Simulation summary

As measured, Pd3P2S8 (P-3m1) has a highest zone-centre phonon of 720 cm⁻¹ (Raman). At the r²SCAN+rVV10 level, Pd3P2S8 (P-3m1) (remark: without LO-TO splitting) shows a highest zone-center phonon of 717 cm-1.

At the HSE06 hybrid DFT level, LuMgCuAs2 (P3m1) (remark: without LO-TO splitting) shows a highest zone-center phonon of 314 cm-1.